Calculated properties

Formula	Symmetry	System	Theory	Remark	Result	observed
Ba$_2$InGa$_3$Ge$_4$ (barium indium gallium germanide)	No. 115	neutral Ga vacancy (5-fold site), 30-atom cell	PBEsol	-	N(E) within ~0.4 eV of E$_F$ 0.339 states/eV per atom	-
Ti4Al7Ge	P-1	close pair	LDA	-	N(E) within ~0.4 eV of E$_F$ 0.528 states/eV per atom	-
Y-Zr-Al compound YZr$_3$Al$_8$	No. 160	Nb at the Zr position (next to 12 Al and 4 Zr), 1 in 12	HISS	-	N(E) within ~0.4 eV of E$_F$ 0.284 states/eV per atom	-
La-Ga-Bi compound LaGaBi$_2$	No. 191	-	PBEsol	-	N(E) within ~0.4 eV of E$_F$ 0.328 states/eV per atom	-
Y-Zn-Bi compound Y$_5$Zn$_2$Bi	No. 140	Li at the Zn position, 1 in 8	r2SCAN	-	N(E) within ~0.4 eV of E$_F$ 0.823 states/eV per atom	-
NbAsSe5	-	Ta substituting for Nb in a sheet, 1 in 4	r²SCAN+rVV10	-	N(E) within ~0.4 eV of E$_F$ 0.328 states/eV per atom	-
Sr2MgIr4Sn3	P-4m2	Al substituting for Sn (5-fold site), 8.33% Al	OFR2	-	N(E) within ~0.4 eV of E$_F$ 0.407 states/eV per atom	-
β-niobium hemicarbide	-	B at the C position (site 1 of 2), 8.33% B	PBEsol	-	N(E) within ~0.4 eV of E$_F$ 0.523 states/eV per atom	-
In4GaAlSb6	C2	-	PBEsol	-	N(E) within ~0.4 eV of E$_F$ 0.398 states/eV per atom	-
LaIrGe (lanthanum iridium germanide)	No. 198	-	MS-PBEl	-	N(E) within ~0.4 eV of E$_F$ 0.393 states/eV per atom	-
gamma′-tetracobalt nitride	-	-	r2SCAN	-	N(E) within ~0.4 eV of E$_F$ 0.885 states/eV per atom; spin polarization near the Fermi level -78.89 %; maximum site-projected spin moment 2.087 μ_B	Co4N (Pm-3m): ordered moment = 1.43 μB (film, for Co, 300 K, XMCD)
PdCoGe$_2$Si$_2$	No. 160	Al at the Si position (4-fold site), 1 in 8	PBEsol	-	N(E) within ~0.4 eV of E$_F$ 0.283 states/eV per atom	-
Mg-Y-Rh-Pd compound Mg$_3$Y$_3$RhPd$_2$	No. 157	neutral interstitial B atom, 27-atom cell	HISS	-	N(E) within ~0.4 eV of E$_F$ 0.527 states/eV per atom	-
Sc$_6$CuTe$_2$ (scandium copper telluride)	No. 189	S at the Te position, 1 in 6	mBEEF	-	N(E) within ~0.4 eV of E$_F$ 0.996 states/eV per atom	-
Pt-Ni-Al compound PtNi$_3$Al$_4$	No. 139	Cd at the Al position, 1 in 16	r²SCAN+SOC	-	N(E) within ~0.4 eV of E$_F$ 0.440 states/eV per atom	-
W$_2$Ta$_2$S$_7$Te	No. 1	neutral W vacancy (6-fold site), 24-atom cell	optB88-vdW	doubtful: the cell, or its vacuum, may be too small for this result	N(E) within ~0.4 eV of E$_F$ 0.359 states/eV per atom	-
Ag-Zn-Al compound Ag$_2$Zn$_5$Al	No. 139	In at the Zn position (next to 4 Ag, 2 Al and 6 Zn), 1 in 20	r2SCAN	-	N(E) within ~0.4 eV of E$_F$ 0.285 states/eV per atom	-
Ca-Ti-Bi compound CaTi$_3$Bi$_4$	No. 69	-	r²SCAN+D3(BJ)	-	N(E) within ~0.4 eV of E$_F$ 0.441 states/eV per atom	-
CaAgGe$_2$ (calcium silver germanide)	No. 62	-	LDA	-	N(E) within ~0.4 eV of E$_F$ 0.266 states/eV per atom	-
D022 vanadium trialuminide	-	Cd at the vanadium position, 1 in 9	r²SCAN+D3(BJ)-ATM	-	N(E) within ~0.4 eV of E$_F$ 0.289 states/eV per atom	-
LaRuPd2Al4	R-3m	neutral Al-on-Ru antisite, 32-atom cell	r2SCAN	-	N(E) within ~0.4 eV of E$_F$ 0.418 states/eV per atom	-
Mo$_5$Ge$_3$ (molybdenum germanide)	No. 15	Bi at the Ge position (next to 10 Mo), 1 in 12	OFR2	-	N(E) within ~0.4 eV of E$_F$ 0.730 states/eV per atom	-
TiMo5Al2	P-4m2	-	PBEsol	-	N(E) within ~0.4 eV of E$_F$ 0.651 states/eV per atom; Hill shear modulus 115.3 GPa; aggregate Young's modulus Y (VRH) 294.0 GPa; elastic modulus C$_{11}$ 424.4 GPa; elastic modulus C$_{12}$ 116.8 GPa; elastic modulus C$_{13}$ 120.3 GPa	-
Ca2Pt3Sn	R-3m	-	OFR2	-	N(E) within ~0.4 eV of E$_F$ 0.440 states/eV per atom	-